Relaxed structures from a DFT study of AlAs (F-43m) with O on 6.25% of the As sites (1.4×10²¹ cm⁻³); periodic array of neutral dopants, at the undoped r2SCAN lattice

They can include metastable forms, forms that only their symmetry keeps from distorting, and reference structures, such as a clean host or a free molecule. Many lattices were held, and may come from another functional.

A doped cell (Al16As15O, net moment 1 μB), relaxed in r2SCAN on the undoped crystal's lattice:
{"group": "R3m", "cell": {"a": 16.062, "c": 9.836}, "sites": [["Al", "3a", 0, 0, 0.258], ["Al", "9b", 0.0003, 0.5001, 0.2529], ["Al", "9b", 0.0688, 0.1376, 0.9158], ["Al", "9b", 0.1676, 0.0838, 0.5838], ["Al", "18c", 0.0835, 0.4135, 0.9147], ["As", "9b", 0.0017, 0.5009, 0.0011], ["As", "9b", 0.0825, 0.1649, 0.6683], ["As", "9b", 0.1685, 0.0842, 0.3346], ["As", "18c", 0.0006, 0.2418, 0.9974], ["O", "3a", 0, 0, 0.9296]]}
